| formula | symmetry | system | functional | remark | result | lab value |
|---|---|---|---|---|---|---|
| ordered Cd0.75Hg0.25Te | R3m, No. 160 | pressure: 2 GPa | LDA | - | mean atomic volume 32 A^3/atom | - |
| S6SnTiZr | Cm, No. 8 | +1.6% biaxial strain parallel to (001) | r²SCAN+D3(BJ) | - | calculated direct band gap 1.002 eV | - |
| BaIn2SnO6 | R3 | - | r²SCAN+D3(BJ) | - | average high-frequency dielectric constant 4.315; n_avg (long-wavelength limit, mean over directions) 2.077 | - |
| AlTa2W | Fm-3m, No. 225 | - | PET-OMAD-S (machine-learned potential) | - | C11 192.3 GPa; C12 198.0 GPa; C44 97.33 GPa | - |
| NaH2N | P-421m | -0.5% biaxial strain in the (001) plane | PBEsol+D3(BJ) | - | mean atomic volume 9 A^3/atom | unstrained NaH2N (Fddd): volume 11.79 Å³/atom (diffraction) |
| AsMgNaO4 | I-4, No. 82 | - | r²SCAN | - | CBM effective mass 0.48 m₀ | - |
| NiPd5Ti2 | I4/mmm, No. 139 | - | EAM (force field) | - | mean atomic volume 15 A^3/atom | - |
| AlInS4Zn | I-4, No. 82 | -1.5% biaxial strain parallel to (100) | r²SCAN | - | static εr 8 | - |
| AlGa4InNSb5 | Cm, No. 8 | - | r²SCAN | - | density of electronic states g(E) within roughly 0.4 eV on either side of the Fermi level 0.131 states/eV per atom | - |
| Cl4CuGa | I-4, No. 82 | - | PBEsol | doubtful: two programs disagree under PBEsol | directional harmonic mean hole mass ⟨1/mh*⟩⁻¹ 5.024 m₀ | - |
| Hf3SSe2Te3 | P3m1 | -4.5% biaxial strain in the (0001) plane | rVV10 | - | calculated electronic band gap 0.0 eV | - |
| CuNbO3 | C2/m | - | DD-r²SCANH | - | calculated electronic band gap 2.5 eV | band gap 2.0 eV (approximate value) |
| CaS4W | I4_1/a, No. 88 | - | HSE06 | - | mean atomic volume 25 A^3/atom | - |
| As2CaO8Pt | C2/m, No. 12 | - | r²SCAN | - | mean atomic volume 13 A^3/atom | - |
| Ge2Lu2O7 | C2/m, No. 12 | - | r²SCAN | - | softest optical mode frequency at q = 0 (negative if unstable) 46.04 cm^-1; average high-frequency dielectric constant 3.330; n_avg (long-wavelength limit, mean over directions) 1.825 | - |
| C2GaSZr4 | P-6m2, No. 187 | - | LDA | - | mean atomic volume 16 A^3/atom | - |